Calculated properties

formula, symmetry, case, method, calculated VBM–CBM gap [eV], experiment
Hf₃ZrCN₂, I4mm, -, HSEsol, 0.0, -
W₄SeTe₇, Cm, -, HSE, 1.2, -
BaCu₂O₂, I4₁/amd, -, PBEsol0, 3.3, -
Sr₂ZnO₂Br₂, C2/m, under biaxial strain of -1% in the (100) plane, B3LYP+SOC, 5.5, -
SrMg2As2, P-3m1, -, B1WC, 2.1, -
Cd3ZnTe3S, Pmm2, -, HSE, 1.2, -
V₂Rh₃Ir₃, P6̄m2, -, DFT-LDA, 0.0, -
Ba₃Al₂WO₉, P3̄m1, -, r²SCAN, 2.9, -
tetragonal SrCuO₂, -, +1.2% axial strain in the [110] direction, HSE, 0.0, "unstrained SrCuO2 (Cmcm): band gap 1.42 eV (single crystal, 300 K, polarized absorption)"
K₄H₂ClBr, P2/m, under biaxial strain of +1.5% in the (001) plane, DD-RSH-CAM, 6.6, -
TaNb2Mo, Immm, on the lattice of HfNb2Mo, HSE, 0.0, -
Sn₂Pb₂S₂TeSe, Pm, +1.2% axial strain in the [100] direction, GW (G0W0@PBEsol), 0.9, -
Ba₂AsTaO₆, Fm3̄m, -, HSE, 3.4, -
Rb₂CdGeS₄, I4̄, in the K₂CdGeS₄ lattice, AM05, 2.3, -
RbZnSb, P63/mmc, -, HSE, 1.2, -
VAu, P4/mmm, in the VPt lattice, GGA-PBEsol, 0.0, -
TaW3, P2/m, -, HSE, 0.0, -
NaPbIrH6, P3m1, -, GGA-PBEsol, 1.8, -
PtRuCuAl, P4₂/mmc, -, HSE, 0.0, -
Sc₄GaC₂Sb, P6̄m2, in the Sc₄SnC₂Sb lattice, r²SCAN-L, 0.0, -
Ga3AlP2Sb2, P3m1, -, r²SCAN, 0.0, -
LaInTe₂, R3m, +2% axial strain in the [112̄0] direction, mBEEF, 1.2, -
CdZn₄S₃Te₂, R3m, -, vdW-DF-cx, 0.3, -
Mg₂PbGePAs₃, P1, in the Mg₂SnPbPAs₃ lattice, r²SCAN+rVV10, 0.6, -
Ga₂Al₂P₃As, Pmm2, -, HISS, 2.4, -
Hf₂WSb, P4/mmm, -, HSE, 0.0, -
TiRuTe, F4̄3m, -, r²SCAN, 1.0, -
Ti2TaNbC4, P4mm, -, r²SCAN+SOC, 0.0, -
Ti₃MoIn₂, P4/mmm, -, r²SCAN-L, 0.0, -
Mg₄TaNbN₆, Cm, 5 GPa, DD-RSH-CAM, 3.3, -
Sc₄GaN₅, Immm, in the Sc₄InN₅ lattice, HISS, 2.1, -
TaV2SiC4, P3m1, at 4.5 GPa, GGA-PBEsol, 0.0, -